In experiments on NiSi (Pnma), the volume is 12.10 Å³/atom (diffraction). Within MACE-MPA-0 (machine-learned potential), B31 nickel monosilicide is found to have a V/N of 12.1 A^3/atom. Experiment gives FePt (P4/mmm) a volume of 13.70 Å³/atom (diffraction). FePt (R3̄m, #166) was studied in SevenNet-l3i5 (machine-learned potential) (remark: not the ground state), where its V/N equals 14.0 A^3/atom. Within DFT (PBEsol), Ag5CuSn2 (Pm) (+2% uniaxial strain along [010]) is found to have a V/N of 17.6 A^3/atom. Within SevenNet-l3i5 (machine-learned potential), CuH₂KO₂ (Amm2, #38) is found to have a V/N of 12.4 A^3/atom. When unstrained CuScO2 (P63/mmc) is measured, the volume is 12.78 Å³/atom (200 K, diffraction). Within DFT (PBE), 2H-CuScO2 (P63/mmc) (-1% biaxial strain in the (0001) plane) is found to have a V/N of 12.9 A^3/atom. Within rigid-ion Morse (force field), GeMgO₅Ti (Amm2, #38) is found to have a V/N of 11.2 A^3/atom. CuBS2 (I-42d) (+2.4% biaxial strain in the (001) plane) was studied in DFT (PBEsol), where its V/N equals 14.1 A^3/atom. Within MACE-MPA-0 (machine-learned potential), Fe3Co2Ni7 (Amm2) (+1% uniaxial strain along [001]) is found to have a V/N of 11.2 A^3/atom. As₅Ga₃In₂ (R3m, #160) ((0001) biaxial strain, ε = +2%) was studied in PW91, where its V/N equals 27.3 A^3/atom. Within DFT (PBE), BiCu₂Sb (P6̄m2, #187) ((0001) biaxial strain, ε = -3%) is found to have a V/N of 20.2 A^3/atom. HgSe₂Zn (P3m1, #156) ((101̄0) biaxial strain, ε = -0.8%) was studied in TPSS, where its V/N equals 26.5 A^3/atom. Within PET-OMat-S (machine-learned potential), Co₂Ge₈NiPt (C2/m, #12) ((001) biaxial strain, ε = +1.6%) is found to have a V/N of 16.2 A^3/atom. Within DFT (PBEsol), Co6ZrSiGe5 (P6mm) (at 5 GPa) is found to have a V/N of 12.4 A^3/atom. Pb₂SSeSn₂Te₂ (Pm, #6) ((001) biaxial strain, ε = +1%) was studied in PET-OMAD-S (machine-learned potential), where its V/N equals 29.3 A^3/atom. Within r²SCAN+rVV10, LiO₂Sb (P3m1, #156) (P = 1 GPa) (remark: doubtful: it relaxed to a cell whose proportions differ from the given one's by over 8%) is found to have a V/N of 15.3 A^3/atom. Within DFT (PBEsol), TaTiW₂ (P3̄m1, #164) (+2% [112̄0] uniaxial strain) is found to have a V/N of 16.2 A^3/atom. PtCu (Pm-3m) was studied in DFT (LDA), where its V/N equals 12.8 A^3/atom. Within DFT (PBEsol), RuNiSi2 (P4/mmm) (at 1.5 GPa) is found to have a V/N of 11.6 A^3/atom. Experiment gives CuBr (F-43m) a volume of 23.03 Å³/atom (diffraction). γ-cuprous bromide was studied in PBE+D3, where its V/N equals 22.8 A^3/atom. GeSi (P3m1, #156) was studied in MACE-MPA-0 (machine-learned potential), where its V/N equals 21.8 A^3/atom. When GeO8Zr3 (I-42m) is measured, the volume is 10.91 Å³/atom (diffraction). GeO₈Zr₃ (Cmmm, #65) was studied in DFT (r2SCAN), where its V/N equals 12.0 A^3/atom. Within DFT (r2SCAN), IrRuSi₄ (P4/mmm, #123) is found to have a V/N of 15.1 A^3/atom. In experiments on Rb2KInF6 (Fm-3m), the volume is 18.78 Å³/atom (298 K, diffraction). Within DFT (PBEsol), Rb2KInF6 (Fm-3m) is found to have a V/N of 18.9 A^3/atom. In the lab, Sb (R-3m) shows a volume of 30.21 Å³/atom (299 K, diffraction). Within CHGNet 0.3.0 (machine-learned potential), antimony (Sb) (P4/mmm, #123) is found to have a V/N of 30.2 A^3/atom. Within DFT (PBE), CdCo₄MgO₈ (F4̄3m, #216) is found to have a V/N of 10.3 A^3/atom. AlGa₅N₃Sb₃ (Pm, #6) was studied in DFT (PBE), where its V/N equals 22.8 A^3/atom. HNiS₂ (Cmcm, #63) was studied in DFT (LDA), where its V/N equals 13.4 A^3/atom. Within DFT (PBEsol), LiPt₂Zr (Fm3̄m, #225) (P = 6 GPa) is found to have a V/N of 15.4 A^3/atom. Within DFT (r2SCAN), Mo₂P₄TaW (Pmm2, #25) ((001) biaxial strain, ε = +1.6%) is found to have a V/N of 15.1 A^3/atom. Within DFT (PBEsol), Co3Ag3Sn2 (Pmm2) is found to have a V/N of 15.4 A^3/atom. STeZn₂ (P3m1, #156) was studied in DFT (PBE), where its V/N equals 25.0 A^3/atom. As measured, GeO2 (P3221) has a volume of 13.54 Å³/atom (298 K, diffraction). α-quartz germania (P3₂21, #154) was studied in DFT (PBEsol), where its V/N equals 13.6 A^3/atom.